Ag2 K1 P1 S4 (I-42m, No. 121) by rVV10 => lattice constant a 6.696 Å, lattice constant c 8.213 Å; vs measured: a = 6.647, c = 8.169 Å (diffraction)
orthorhombic YF3 (Pnma) by rev-vdW-DF2 => lattice constant a 6.362 Å, lattice constant b 6.886 Å, lattice constant c 4.410 Å; vs measured: a = 6.367, b = 6.858, c = 4.393 Å (orthorhombic beta-YF3 type, 293 K, Pnma setting, X-ray diffraction, on the paper's own axes)
I5 La1 O16 V1 (P21/c, No. 14) by r2SCAN meta-GGA => lattice constant a 7.521 Å, lattice constant b 18.117 Å, lattice constant c 12.679 Å, cell angle β 124.25 degrees
Rb2CuCl4 (Cmce) by r2SCAN+D3 => lattice constant a 15.583 Å, lattice constant b 7.055 Å, lattice constant c 7.055 Å; vs measured: a = 15.54 Å (295 K, neutron powder diffraction, on the paper's own axes)
Ba2 In1 Sm1 Te5 (Cmc21, No. 36) by HSEsol => lattice constant a 4.533 Å, lattice constant b 20.141 Å, lattice constant c 14.076 Å; vs measured: a = 4.535, b = 20.151, c = 14.086 Å (153 K, diffraction, on the paper's own axes)
KGaSnSe4 (I222) by PBE+D3 => lattice constant a 6.436 Å, lattice constant b 8.095 Å, lattice constant c 8.093 Å
molybdenum diiodide (Cmce, No. 64) by PBE+U (remark: it relaxed far from the starting structure) => lattice constant a 18.528 Å, lattice constant b 12.986 Å, lattice constant c 14.437 Å; vs measured: a = 15.803, b = 12.562, c = 12.562 Å (diffraction, on the paper's own axes)
rock-salt europium(II) oxide by BLYP => lattice constant a 5.143 Å; vs measured: a = 5.141 Å